Computed values

| compound | symmetry | system | measured | method | remark | result |
|---|---|---|---|---|---|---|
| tetragonal Ag1 Co5 Ti4 | P4/mmm, No. 123 | (110) surface plane, 4.2 Å thick film | - | PET-OMat-S (machine-learned potential) | - | surface energy 1.67 J/m2 |
| Pd2Au3In3 | P31m | Ni substituting for Au, 1 in 9 | - | r²SCAN+SOC | - | density of states within about 0.4 eV of the Fermi level 0.277 states/eV per atom |
| orthorhombic Ge1 Mn2 | Fmmm, No. 69 | - | - | HISS | - | density of states within about 0.4 eV of the Fermi level 0.317 states/eV per atom; spin polarisation near the Fermi level -18.16 %; largest spin moment on one atom 4.349 μB |
| tetragonal Ir1 V8 | I4/mmm, No. 139 | (100) surface plane, 8.9 Å thick film | - | PET-OMAD-S (machine-learned potential) | - | surface energy 3.05 J/m2 |
| monoclinic YNbO4 | - | calcium dopant on a niobium site, 1/8 substitution | - | r2SCAN meta-GGA | - | net spin moment of the cell 3 μB; largest spin moment on one atom 0.741 μB |
| monoclinic S2 Sn1 Te2 W1 | Cm, No. 8 | arsenic dopant on a tellurium site (9-fold site), 1/12 substitution | - | r²SCAN+rVV10 | doubtful: the cells may differ in a second way, such as a distortion that only some of them made, so their differences needn't come from the stated change | density of states within about 0.4 eV of the Fermi level 0.338 states/eV per atom |
| trigonal Br1 Ca2 H3 | P-3m1, No. 164 | neutral bromine vacancy, relative to the pure elements, supercell of 54 atoms | - | MS2 | doubtful: it includes the strain energy of another functional's geometry | formation energy 4.14 eV |
| Sn1 Ti2 V1 | - | (110)-oriented slab, ≈12-Å-thick layer, indices in the ordered crystal's lattice basis | - | BEEF-vdW | doubtful: the cells may be in different spin or electronic states, so their differences needn't come from the stated change | density of states within about 0.2 eV of the Fermi level 1.156 states/eV per atom |
| tetragonal Ce1 P2 Ru2 | I4/mmm, No. 139 | (100) surface plane, 4.0 Å thick film | - | HSE06 hybrid DFT | doubtful: it includes the strain energy of another functional's geometry | surface energy 1.68 J/m2 |
| ZnHfN2 | Fdd2 | - | - | HSE06 hybrid DFT | - | lattice constant a 6.665 Å; lattice constant b 6.667 Å; lattice constant c 9.725 Å; density 8.358 g/cm³; mean distance to the nearest neighbour 2.053 Å; mean distance from Zn to its 4 nearest neighbours 2.083 Å |
| LaCoAl | Pbcm | (100) surface, 16.7 Å film | - | HSE06 hybrid DFT | - | density of states within about 0.2 eV of the Fermi level 0.498 states/eV per atom |
| MgNi2AsO6 | R3 | - | - | DFT (PBEsol) | - | density of states within about 0.4 eV of the Fermi level 0.281 states/eV per atom; spin polarisation near the Fermi level 59.81 %; largest spin moment on one atom 1.262 μB |
| W4Mo3 | C2/m | - | - | r2SCAN meta-GGA | - | lattice constant a 9.485 Å; lattice constant b 4.470 Å; lattice constant c 5.242 Å; density 15.37 g/cm³; mean distance to the nearest neighbour 2.733 Å; β of the conventional cell 95.79 ° |
| trigonal As1 Au1 H1 La1 | P3m1, No. 156 | - | - | HSE06 hybrid DFT | - | theoretical widest gap near the Fermi level 0.859 eV; theoretical gap between filled and empty levels 0.859 eV |
| tetragonal Co1 Pd1 Pt4 | P4/mmm, No. 123 | (110) surface plane, 5.8 Å thick film | - | r2SCAN meta-GGA | - | magnetic moment 0.56 μB/atom |
| tetragonal Ge4 La4 Pb1 Sn1 | P4/m, No. 83 | - | - | MS-PBEl | - | density of states within about 0.4 eV of the Fermi level 0.445 states/eV per atom; energy of mixing from La2SnGe2 and La2PbGe2 in the P4/mbm structure -0.506 meV/atom |
| monoclinic Ag1 Cu3 Pd6 Sb2 | Cm, No. 8 | - | - | DFT (PBEsol) | - | density of states within about 0.4 eV of the Fermi level 0.372 states/eV per atom; energy of mixing from Pd3Ag2Sb and Pd3Cu2Sb in the Cmmm structure 10.34 meV/atom |
| orthorhombic Cl4 Cs1 Cu2 Tl1 | I222, No. 23 | (010) surface plane, 7.9 Å thick film | - | HISS | - | electron affinity 2.27 eV |
| tetragonal La1 N2 | I4/mmm, No. 139 | neutral nitrogen vacancy, supercell of 24 atoms | - | MS0 | - | density of states within about 0.4 eV of the Fermi level 0.480 states/eV per atom |
| hexagonal Cu2 V1 | P6/mmm, No. 191 | (10-10) surface plane, 14.3 Å thick film | - | DFT (PBEsol) | - | surface energy 2.67 J/m2 |
| trigonal Sc3 Si5 | P31m, No. 157 | neutral hydrogen interstitial, supercell of 24 atoms | - | vdW-DF-C09 | - | density of states within about 0.4 eV of the Fermi level 0.283 states/eV per atom |
| L12 VCo3 | - | hafnium dopant on a vanadium site, dopant: Hf, 12.5% | - | optB86b-vdW | - | density of states within about 0.4 eV of the Fermi level 1.085 states/eV per atom |
| MgCu4P2 | P42/mnm | - | - | vdW-DF-C09 | - | density of states within about 0.4 eV of the Fermi level 0.158 states/eV per atom |
| Fe2Co2Al7 | C2/m | (010) surface, 7.4 Å film | - | HSE03 | - | magnetic moment 0.64 μB/atom |
| trigonal Si2 Ta1 | P3_212, No. 153 | copper dopant on a silicon site, 1/18 substitution | - | r2SCAN meta-GGA | - | density of states within about 0.4 eV of the Fermi level 0.256 states/eV per atom |
| orthorhombic Ag4 Au1 Bi1 Sb1 Sn1 | I2_12_12_1, No. 24 | - | - | r2SCAN meta-GGA | - | mean distance from Bi to its 12 nearest neighbours 3.123 Å |
| Ag1 Br1 | - | (110)-oriented slab, t ≈ 14 Å, outermost Ag atoms replaced with Na | - | DFT (PBEsol) | - | electron affinity 3.28 eV |
| orthorhombic Ag3 Sr5 | Fmmm, No. 69 | neutral silver self-interstitial, 32-atom cell, Sr-rich growth conditions | - | DFT (PBEsol) | - | formation energy 1.05 eV |
| SrTa2O6 | C2/m | (010) surface, 3.9 Å film | bulk SrTa2O6 (Pnma): band gap = 4.4 eV (powder, diffuse-reflection absorption spectroscopy) | HSEsol | - | theoretical band gap 4.90 eV |
| Sn2S3Te | Pm | Bi substituting for Sn (site 2 of 4), 1 in 8 | - | r²SCAN+D3(BJ) | - | substitution energy 0.92 eV |
| tetragonal Au2 Si2 Yb1 | I4/mmm, No. 139 | - | a = 4.287, c = 10.05 Å (ThCr2Si2 type, X-ray powder diffraction) | r2SCAN meta-GGA | - | lattice constant a 4.286 Å; lattice constant c 10.06 Å; density 11.20 g/cm³; mean distance to the nearest neighbour 2.579 Å; shortest distance between two atoms 2.284 Å |
| Y3Cu | P4/mmm | (110) surface, 12.2 Å film | - | r2SCAN meta-GGA | - | density of states within about 0.2 eV of the Fermi level 1.526 states/eV per atom |